Calculated properties

ZrTe2 in P-3m1, +1% biaxial strain in the (0001) plane, other dimensions held
functional: PBE+D3(BJ)
mean nearest-neighbour distance: 2.889 Å
minimum first-shell distance around Te: 2.889 Å
distance from tellurium to the furthest atom in its first coordination sphere: 2.889 Å

AlCuAgPt in Pmmm, #47, [010] axis strained uniaxially by +0.5%
functional: DFT (LDA)
density of states within about 0.2 eV of the Fermi energy: 0.367 states/eV per atom
average Fermi velocity: 7.225 10⁵ m/s

Ge₂In₂O₅ in P3̄m1, #164
functional: r2SCAN+rVV10
formation enthalpy: -1.17 eV per atom

SrAgN in P4₂/mmc, #131
functional: PET-MAD-S 1.6 (machine-learned potential)
formation enthalpy: -0.34 eV per atom

AlGaAsP in Pmm2, -2.4% biaxial strain in the (010) plane
functional: PBE+D3(BJ)
electron band mass: 0.34 m_e

BaFCl in P4/nmm, #129
functional: DFT (r2SCAN)
electron band mass: 0.55 m_e

Ni₃PtCo₃ in R3m, #160, [0001] axis strained uniaxially by +2%
functional: EAM (force field)
strain energy per atom: 3.266 meV atom⁻¹
axial stress under uniaxial loading (tensile positive): 4.532 GPa

Ga₃In₂AsN₄ in P1, #1, [001] axis strained uniaxially by +2.4%
functional: PET-MAD-S 1.6 (machine-learned potential)
V/N: 15.0 Å³/atom

Zn₂MnLa in P4/mmm, #123, [100] axis strained uniaxially by -3%
functional: SCAN
magnetization M: 0.96 μB/atom

WS₃ in Pm3̄m, #221, under biaxial strain of +3% in the (001) plane
functional: DFT (PBEsol)
V/N: 26.3 Å³/atom

ReMo in R3̄m, #166
functional: PET-OMAD-S (machine-learned potential)
formation enthalpy: 0.22 eV per atom

hexagonal WC in P-6m2
functional: DFT (PBE)
remark: without LO-TO splitting
maximum zone-center phonon frequency (no LO-TO splitting): 610 cm-1

Ga₂Zr₃ in P4/mbm, #127, under biaxial strain of +0.75% in the (001) plane
functional: PET-OMAD-S (machine-learned potential)
V/N: 19.5 Å³/atom
lab value: unstrained Ga2Zr3 (P4/mbm): volume 19.94 Å³/atom (diffraction)

rock-salt BaS in Fm-3m
functional: DFT (r2SCAN)
lattice constant a: 6.451 Å
D_calc: 4.190 g/cm³
mean nearest-neighbour distance: 3.226 Å
lab value: a = 6.384 Å, density 4.25 g/cm³

Fe3Rh in R-3m
functional: WC
theoretical VBM–CBM gap: 0.00 eV

Mn₁₁WSc in Cm, #8
functional: DFT (PBE)
V/N: 12.3 Å³/atom

InAgOS in P3m1, #156
functional: PBE+D3(BJ)
density of states within about 0.2 eV of the Fermi energy: 0.406 states/eV per atom

Cd₃S₂Se in Cm, #8, -2.25% (100) biaxial strain, out-of-plane dimension fixed
functional: DFT (PBEsol)
reciprocal of the direction-averaged inverse hole effective mass: 0.267 m_e
strain energy per atom: 11.93 meV atom⁻¹
avg. in-plane stress (+ = tension): -3.113 GPa

MgPbO2, sheet, +1.5% biaxial strain in its plane
functional: RPBE
remark: doubtful
IP: 4.45 eV

ZnPtY₂ in P4/mmm, #123, under biaxial strain of +1% in the (001) plane
functional: DFT (r2SCAN)
remark: without LO-TO splitting
maximum zone-center phonon frequency (no LO-TO splitting): 189 cm-1

NiCoHfSi₂ in F222, #22, F222 configuration
functional: PET-OMat-S (machine-learned potential)
V/N: 13.4 Å³/atom

ordered Ta₀.₂Nb₀.₈N in Cm, #8, [001] axis strained uniaxially by -2%
functional: DFT (PBE)
density of states within about 0.2 eV of the Fermi energy: 0.106 states/eV per atom

MoZrLiNaO₆ in R3, #146
functional: DFT (PBEsol)
remark: doubtful
electron band mass: 1.19 m_e

PbBr2, sheet
functional: DFT (PBE)
lattice constant a: 4.481 Å
mean nearest-neighbour distance: 3.078 Å
thickness between the outermost atoms: 3.334 Å